Computed values

| Formula | Symmetry | System | Functional | Remark | Volume [Å³/atom] | experiment |
|---|---|---|---|---|---|---|
| GaPtMn | P63/mmc, no. 194 | uniaxial [1-100] strain of +1% | PET-OMat-S (machine-learned potential) | - | 15.1 | unstrained GaPtMn (P63/mmc): volume = 15.08 Å³/atom (diffraction) |
| Ni2PdTiSi4 | Pm, no. 6 | - | PBEsol | - | 13.4 | - |
| ZrBaGe2 | Pmn21, no. 31 | uniaxial [010] strain of -1% | LDA | - | 23.0 | - |
| ordered Cd0.5Zn0.5S | Cm, no. 8 | - | Stillinger-Weber (force field) | - | 22.2 | - |
| Ge4S2SeTe | Pm, no. 6 | uniaxial [100] strain of -2% | rev-vdW-DF2 | - | 23.5 | - |
| GaB3N3P | P3m1, no. 156 | - | PBE+D3(BJ) | - | 11.0 | - |
| SiGe | Cm | +3% biaxial strain in the (001) plane | Tersoff (force field) | - | 22.2 | - |
| ordered Ge0.875Si0.125 | P3m1, no. 156 | uniaxial [11-20] strain of -2.25% | PBEsol | - | 22.2 | - |
| Mo2Co | Fm-3m | - | PBE | not the ground state | 15.7 | - |
| CoRuSi4 | R-3m, no. 166 | - | MACE-MPA-0 (machine-learned potential) | - | 14.0 | - |
| TiHfSr2O6 | P4/mmm, no. 123 | at p = 10 GPa | MACE-MPA-0 (machine-learned potential) | - | 12.6 | - |
| AlIn2P3 | I-4m2, no. 119 | - | MACE-MPA-0 (machine-learned potential) | - | 24.5 | - |
| Cs2KYF6 | Fm-3m | - | LDA | - | 19.3 | volume = 21.06 Å³/atom (diffraction) |
| ordered Cd0.25Zn0.75O | P1, no. 1 | ordered, space group P1, 42% unlike pairs | MACE-MPA-0+D3(BJ) (machine-learned potential) | - | 13.2 | - |
| TaSe2 | P63/mmc, no. 194 | - | PBE+D3(BJ) | - | 21.5 | volume = 21.58 Å³/atom (diffraction) |
| Zn3Ni3FeO8 | R-3m, no. 166 | - | PBE+U | - | 10.3 | - |